First-principles data

yavapaiite-type BaO$_8$P$_2$Sn, +1.6% uniaxial strain along [001]
functional: r2SCAN+D3(BJ)-ATM
volume per atom: 14.2 Å^3/atom
measured: unstrained BaO8P2Sn (C2/m): volume 14.13 Å³/atom (293 K, diffraction)

AlGa$_3$InN$_5$ (Cm)
functional: mBJ
conduction-band effective mass: 0.36 m₀

CdI$_4$Mg, 2D sheet
functional: PBE+D3
lowest zone-center optical phonon frequency (negative if imaginary): 52.37 cm-1

zinc metasilicate (R32)
functional: MACE-MPA-0 (machine-learned potential)
isotropic shear modulus μ (Hill approximation): 77.69 GPa
Hill Young's modulus E$_H$: 206.9 GPa
elastic tensor component C$_{11}$: 314.8 GPa
elastic tensor component C$_{12}$: 191.9 GPa
elastic tensor component C$_{13}$: 102.8 GPa
elastic tensor component C$_{33}$: 417.8 GPa

rock salt hafnium nitride, -2% uniaxial strain along [001]
functional: SevenNet-0 (machine-learned potential)
total energy per atom referenced to zero strain: 6.227 meV per atom
axial stress under uniaxial loading (tensile positive): -8.958 GPa

germanium monosulfide, 2D sheet, +1.5% biaxial strain in its plane
functional: GGA-PBE
electron affinity χ: 3.30 eV

Ir3Co (Cmmm), +2.25% biaxial strain in the (001) plane, other dimensions held
functional: GGA-PBE
total magnetic moment per atom: 0.00 Bohr magnetons per atom

MgPbSSe (R3m)
functional: HSE06@PBE
calculated energy band gap: 1.30 eV

CO$_4$Sn (C2)
functional: GGA-PBEsol
hole conductivity effective mass (directional harmonic mean): 2.600 m₀

GST124 (R$\bar{3}$m), +1% biaxial strain in the (10-10) plane
functional: PET-OMAD-S (machine-learned potential)
total energy per atom referenced to zero strain: 0.753 meV per atom
average of the two in-plane principal stresses (tension taken as positive): 0.445 GPa

stage-2 C$_{12}$Li, +2.4% uniaxial strain along [1-100], other dimensions held
functional: GFN1-xTB (tight binding)
calculated energy band gap: 0.00 eV
measured: unstrained C12Li (P6/mmm): band gap 0 eV (a metal, no gap)

Co$_2$Fe$_3$Mn (P4/mmm), -3% biaxial strain in the (001) plane
functional: PET-OMat-S (machine-learned potential)
volume per atom: 11.1 Å^3/atom

GeO$_8$Si$_2$Ti (P3m1), on the lattice of ZrGeSi2O8
functional: r²SCAN
hole conductivity effective mass (directional harmonic mean): 1.893 m₀

Si$_3$Y (Pm$\bar{3}$m), at 10 GPa
functional: PET-OMAD-S (machine-learned potential)
volume per atom: 15.5 Å^3/atom

Al$_6$InO$_{12}$Y (P1)
functional: GGA-PBE
volume per atom: 11.1 Å^3/atom

Ca3NbCAs2 (P-6m2)
functional: GGA-PBE
volume per atom: 23.0 Å^3/atom

AlN (F-43m), -1.6% biaxial strain in the (110) plane
functional: HSE06@PBE
calculated energy band gap: 4.48 eV
measured: unstrained AlN (zinc blende, F-43m): band gap 5.34 eV (indirect)

GeNi$_3$PdSi$_3$ (Pm), +1% uniaxial strain along [010]
functional: r2SCAN+rVV10
DOS near E$_F$ (about ±0.2 eV): 0.312 states/eV per atom

InN$_6$Sc$_5$ (C2/m)
functional: PET-OMAD-S (machine-learned potential)
remark: without LO-TO splitting
highest Γ-point phonon frequency: 639 cm-1

Hg$_4$S$_2$SeTe (P3m1), on the lattice of Cd4S2SeTe
functional: PET-OMat-S (machine-learned potential)
remark: without LO-TO splitting
highest Γ-point phonon frequency: 255 cm-1

KScHf2O6 (Amm2)
functional: GGA-PBEsol
calculated energy band gap: 3.45 eV

GeO$_6$Pb$_2$Zr (Amm2), Amm2 order with 50% unlike pairs
functional: PBE+D3(BJ)
calculated energy band gap: 2.11 eV

In$_5$Sn$_7$ (I4mm)
functional: vdW-DF
volume per atom: 34.8 Å^3/atom

In$_6$SSe$_5$ (Cm)
functional: r2SCAN+D4
hole conductivity effective mass (directional harmonic mean): 0.239 m₀

AgBaF$_6$Fe (P$\bar{3}$1c)
functional: PBE+U
volume per atom: 17.9 Å^3/atom

tungsten difluoride dioxide (Pmc2$_1$), -2% biaxial strain in the (100) plane
functional: HSE06@PBE
calculated lowest direct bandgap: 4.392 eV

CdF$_6$Li$_2$Zn (R3)
functional: SevenNet-l3i5 (machine-learned potential)
elastic tensor component C$_{44}$: 25.16 GPa

Ga4Se3S (P-6m2)
functional: PET-MAD-S 1.6+D3(BJ) (machine-learned potential)
volume per atom: 23.6 Å^3/atom

marcasite-type ruthenium diantimonide, -2% biaxial strain in the (001) plane
functional: PET-OMat-S+D3(BJ) (machine-learned potential)
volume per atom: 20.4 Å^3/atom
measured: unstrained RuSb2 (Pnnm): volume 21.05 Å³/atom (diffraction)

Co$_3$Li$_4$O$_8$Ta (R$\bar{3}$m)
functional: vdW-DF2
volume per atom: 10.0 Å^3/atom

Cs$_2$F$_3$Rb (I4/mmm)
functional: SevenNet-l3i5 (machine-learned potential)
enthalpy of formation: -2.68 eV atom⁻¹

selenium (Pmma), +0.75% biaxial strain in the (010) plane
functional: GGA-PBEsol
unit-cell parameter a: 7.947 Å
b: 2.763 Å
c-axis lattice parameter: 4.069 Å
theoretical density: 5.870 g/cc
average nearest-neighbor distance ⟨d$_{NN}$⟩: 2.650 Å
shortest Se nearest-neighbour distance: 2.650 Å
measured: unstrained Se (phase not stated): density 4.81 g/cm³ (printed as specific gravity)